How well do first-principles methods describe TaAs2 (C2/m)?

Highest zone-center phonon (calculated without LO-TO splitting). Calculations give 275 cm⁻¹ with r²SCAN, 264.7 cm⁻¹ with PET-OMAD-S (machine-learned potential), 279.3 cm⁻¹ with PBEsol and 285.3 cm⁻¹ with PET-OMAD-S+D3(BJ) (machine-learned potential). Measurements give 286 cm⁻¹ (by Raman scattering, on a single crystal) and 286.3 cm⁻¹ (monoclinic, single crystal, 10 K, polarized Raman scattering).

Density. Calculations give 10.13 g/cm³ with r²SCAN, 10.16 g/cm³ with vdW-DF3-opt2, 9.983 g/cm³ with PBE, 10.24 g/cm³ with r2SCAN+rVV10 and 10.35 g/cm³ with PBEsol. Measurements give 10.34 g/cm³ (NbAs2 type, X-ray density, X-ray diffraction).